Simulation summary

orthorhombic perovskite sodium manganese trifluoride was studied in GGA-PBE, where its isotropic modulus of rigidity equals 25.1 GPa, its isotropic Young's modulus equals 66.1 GPa, its ν (polycrystalline) equals 0.315, its single-crystal elastic constant C11 equals 106 GPa, its single-crystal elastic constant C12 equals 40.7 GPa and its single-crystal elastic constant C13 equals 47.4 GPa.
monoclinic copper germanium sulfide was studied in r2SCANh, where its isotropic modulus of rigidity equals 37.3 GPa, its isotropic Young's modulus equals 97.2 GPa, its ν (polycrystalline) equals 0.302, its single-crystal elastic constant C11 equals 144 GPa, its single-crystal elastic constant C12 equals 55.5 GPa and its single-crystal elastic constant C13 equals 47.2 GPa.
MgO (Fm-3m) was studied in DFT-LDA, where its isotropic modulus of rigidity equals 137 GPa, its isotropic Young's modulus equals 324 GPa, its ν (polycrystalline) equals 0.187, its single-crystal elastic constant C11 equals 326 GPa, its single-crystal elastic constant C12 equals 95.8 GPa and its single-crystal elastic constant C13 equals 95.8 GPa. In experiments on it, the shear modulus is 130 GPa (rock salt, 293 K), the Young's modulus is 300 GPa (cubic, polycrystal, 293 K), the Poisson's ratio is 0.18 (298 K), the C11 is 297.08 GPa (single crystal, 298 K) and the C12 is 92 GPa (cubic, single crystal, 298 K).
Within PBE+D3, rhombohedral bismuth telluride is found to have an isotropic modulus of rigidity of 23.0 GPa, an isotropic Young's modulus of 57.0 GPa, a ν (polycrystalline) of 0.240, a single-crystal elastic constant C11 of 74.1 GPa, a single-crystal elastic constant C12 of 17.9 GPa and a single-crystal elastic constant C13 of 25.8 GPa. Experimentally, it has a shear modulus of 18 GPa (polycrystal, 300 K, resonant ultrasound), a Young's modulus of 32 GPa, a C11 of 68.5 GPa (280 K, ultrasound), a C12 of 21.77 GPa (single crystal, 300 K) and a C13 of 27.04 GPa (single crystal, 300 K, sound velocity).
Within vdW-DF2, scheelite-type BaWO4 (I41/a) is found to have an isotropic modulus of rigidity of 25.5 GPa, an isotropic Young's modulus of 66.9 GPa, a ν (polycrystalline) of 0.310, a single-crystal elastic constant C11 of 91.4 GPa, a single-crystal elastic constant C12 of 50.6 GPa and a single-crystal elastic constant C13 of 41.0 GPa.
hcp cadmium was studied in GGA-PBE, where its isotropic modulus of rigidity equals 14.0 GPa, its isotropic Young's modulus equals 37.7 GPa, its ν (polycrystalline) equals 0.349, its single-crystal elastic constant C11 equals 80.0 GPa, its single-crystal elastic constant C12 equals 43.6 GPa and its single-crystal elastic constant C13 equals 30.0 GPa. In experiments on it, the shear modulus is 25.1 GPa, the Young's modulus is 51 GPa (hcp, polycrystal), the Poisson's ratio is 0.3 (hexagonal, polycrystal), the C11 is 121 GPa (hexagonal, single crystal, 293 K, isothermal), the C12 is 39.72 GPa (single crystal, 300 K) and the C13 is 40.6 GPa (hcp, single crystal).
Within r2SCAN0, rocksalt samarium monosulfide (Fm-3m, no. 225) (valence configuration includes 4f) is found to have an isotropic modulus of rigidity of 36.6 GPa, an isotropic Young's modulus of 89.1 GPa, a ν (polycrystalline) of 0.218, a single-crystal elastic constant C11 of 128 GPa, a single-crystal elastic constant C12 of 14.9 GPa and a single-crystal elastic constant C13 of 14.9 GPa. Experiment gives SmS (Fm-3m) a shear modulus of 36.5 GPa (NaCl type, polycrystal), a Young's modulus of 83 GPa (piezoelectric ultrasonic composite oscillator), a Poisson's ratio of 0.208 (NaCl type, polycrystal), a C11 of 120 GPa (cubic) and a C12 of 11.2 GPa.
Within BLYP, B20 iron monosilicide is found to have an isotropic modulus of rigidity of 112 GPa, an isotropic Young's modulus of 276 GPa, a ν (polycrystalline) of 0.234, a single-crystal elastic constant C11 of 287 GPa, a single-crystal elastic constant C12 of 116 GPa and a single-crystal elastic constant C13 of 116 GPa. Measurements on it find a shear modulus of 116.5 GPa (ultrasonic interferometry with synchrotron X-rays), a Young's modulus of 312 GPa (polycrystal, 273 K, flexural resonance), a C11 of 316.7 GPa (single crystal, 300 K) and a C12 of 112.9 GPa (single crystal, 292.8 K, ultrasonic pulse-echo).
Within r2SCAN0, corundum-type chromium(III) oxide is found to have an isotropic modulus of rigidity of 136 GPa, an isotropic Young's modulus of 345 GPa, a ν (polycrystalline) of 0.273, a single-crystal elastic constant C11 of 412 GPa, a single-crystal elastic constant C12 of 168 GPa and a single-crystal elastic constant C13 of 182 GPa. When it is measured, the shear modulus is 123.2 GPa (eskolaite, single crystal, 298 K, isotropic average), the Young's modulus is 314 GPa (experimental value quoted through Pina et al.), the Poisson's ratio is 0.276 (α-Al2O3 type (trigonal), single crystal, 293 K, Hill average, ultrasonic pulse), the C11 is 374 GPa (eskolaite, 298 K), the C12 is 148 GPa (single crystal) and the C13 is 175 GPa (eskolaite, 298 K).
cubic BaSnO3 (Pm-3m) was studied in optB86b-vdW, where its isotropic modulus of rigidity equals 96.0 GPa, its isotropic Young's modulus equals 236 GPa, its ν (polycrystalline) equals 0.230, its single-crystal elastic constant C11 equals 275 GPa, its single-crystal elastic constant C12 equals 81.3 GPa and its single-crystal elastic constant C13 equals 81.3 GPa. Measurements on BaSnO3 (Pm-3m) find a shear modulus of 99.9 GPa (cubic, ceramic, 298 K, about 95% dense), a Young's modulus of 244 GPa (cubic, ceramic) and a Poisson's ratio of 0.22 (ceramic, 298 K, 95% dense, derived from measured E and G).
Within r²SCAN, CdI2-type cobalt bromide is found to have an isotropic modulus of rigidity of 9.23 GPa, an isotropic Young's modulus of 24.0 GPa, a ν (polycrystalline) of 0.300, a single-crystal elastic constant C11 of 67.8 GPa, a single-crystal elastic constant C12 of 24.9 GPa and a single-crystal elastic constant C13 of 3.7 GPa.
Within r²SCAN, TiFe (Pm-3m) is found to have an isotropic modulus of rigidity of 117 GPa, an isotropic Young's modulus of 295 GPa, a ν (polycrystalline) of 0.262, a single-crystal elastic constant C11 of 426 GPa, a single-crystal elastic constant C12 of 97.3 GPa and a single-crystal elastic constant C13 of 97.3 GPa. Measurements on TiFe (Pm-3m) find a C11 of 310 GPa (B2 (CsCl type), ultrasonic resonance and velocity) and a C12 of 86 GPa (B2 (CsCl type), ultrasonic resonance and velocity).
pyrochlore ytterbium titanate was studied in revPBE, where its isotropic modulus of rigidity equals 87.4 GPa, its isotropic Young's modulus equals 222 GPa, its ν (polycrystalline) equals 0.271, its single-crystal elastic constant C11 equals 294 GPa, its single-crystal elastic constant C12 equals 95.7 GPa and its single-crystal elastic constant C13 equals 95.7 GPa.
Within rev-vdW-DF2, cubic zirconium tungstate (P213, no. 198) is found to have an isotropic modulus of rigidity of 30.0 GPa, an isotropic Young's modulus of 81.4 GPa, a ν (polycrystalline) of 0.355, a single-crystal elastic constant C11 of 145 GPa, a single-crystal elastic constant C12 of 68.0 GPa and a single-crystal elastic constant C13 of 68.0 GPa. When ZrW2O8 (P213) is measured, the C11 is 161.8 GPa (0 K, resonant ultrasound) and the C12 is 75.5 GPa (0 K, resonant ultrasound).
Within rVV10, zirconium nickel tin half-Heusler is found to have an isotropic modulus of rigidity of 70.0 GPa, an isotropic Young's modulus of 175 GPa, a ν (polycrystalline) of 0.253, a single-crystal elastic constant C11 of 222 GPa, a single-crystal elastic constant C12 of 66.4 GPa and a single-crystal elastic constant C13 of 66.4 GPa. Experiment gives it a shear modulus of 85 GPa (half-Heusler, isotropic polycrystal, printed as c44, RUS), a Young's modulus of 241.1 GPa (half-Heusler, polycrystal, hot-pressed, nanoindentation) and a Poisson's ratio of 0.249 (half-Heusler, polycrystal, RUS).
monazite lanthanum phosphate was studied in rVV10, where its isotropic modulus of rigidity equals 51.5 GPa, its isotropic Young's modulus equals 134 GPa, its ν (polycrystalline) equals 0.303, its single-crystal elastic constant C11 equals 238 GPa, its single-crystal elastic constant C12 equals 69.7 GPa and its single-crystal elastic constant C13 equals 66.9 GPa. Measurements on it find a shear modulus of 51 GPa (polycrystal), a Young's modulus of 133 GPa (polycrystal) and a Poisson's ratio of 0.28 (monazite).